{"formula": "hexagonal CaAlAsO", "sg": "P63mc, hexagonal", "xc": "r²SCAN+D3(BJ)-ATM", "remark": "without LO-TO splitting", "highest optical phonon frequency at Γ [1/cm]": 802}
{"formula": "CaTe", "sg": "P63/mmc", "case": "+1.5% uniaxial strain along [1-100]", "experiment": "unstrained CaTe (Fm-3m): optical gap 4.1 eV", "xc": "r²SCAN", "theoretical electronic band gap [eV]": 2.0}
{"formula": "cubic ordered Mg2Sn0.5Ge0.5O4", "sg": "F-43m, cubic", "xc": "PET-OMAD-S (machine-learned potential)", "average lattice thermal conductivity at 300 K [W/m·K]": 17.02, "lattice thermal conductivity (κ_xx + κ_yy + κ_zz)/3 at 300 K with one isotope per element [W/m·K]": 17.56}
{"formula": "tetragonal HgTl2Cl2", "sg": "I4/mmm, tetragonal", "xc": "GGA-PBEsol", "ω_max(Γ) of the simulation cell [1/cm]": 183.6}
{"formula": "tetragonal SrCr2C2", "sg": "I4/mmm, tetragonal", "xc": "vdW-DF-cx", "total magnetic moment per atom [μB/atom]": 0.1}
{"formula": "ScInN2", "sg": "Cmmm", "xc": "GW (G0W0@HSE06)", "theoretical direct gap E_g,dir [eV]": 2.593}
{"formula": "orthorhombic Ge3S2Se", "sg": "Immm, orthorhombic", "xc": "GGA-PBEsol", "formation energy per atom [eV atom⁻¹]": -0.3}
{"formula": "orthorhombic Pb4GeTe5", "sg": "Immm, orthorhombic", "case": "in the Pb4SnTe5 lattice", "xc": "HSE", "theoretical electronic band gap [eV]": 1.0}
{"formula": "hexagonal RbBaSb", "sg": "P63/mmc, hexagonal", "xc": "AM05", "hole effective mass (harmonic mean over directions) [m_e]": 0.151}
{"formula": "monoclinic Ge2BiAsTe5", "sg": "Cm, monoclinic", "xc": "optB88-vdW", "theoretical direct gap E_g,dir [eV]": 0.312}
{"formula": "stannite-type Cu2CdSiTe4", "case": "(110) biaxial strain, ε = +2%", "experiment": "unstrained Cu2CdSiTe4 (stannite, I-42m): density 5.86 g/cm³ (300 K, X-ray); unstrained Cu2CdSiTe4 (tetragonal, I-42m): a = 6.073 Å", "xc": "r²SCAN", "lattice constant a [Å]": 6.166, "lattice constant c [Å]": 12.09, "crystal density [g/cc]": 5.623, "mean distance to the closest neighbouring atom [Å]": 2.612, "minimum first-shell distance around Cu [Å]": 2.592, "distance from Cu to its farthest first-shell neighbor [Å]": 2.607}
{"formula": "rhombohedral Sr2CuAl", "sg": "R3m, rhombohedral", "xc": "HSE", "formation energy per atom [eV atom⁻¹]": -0.1}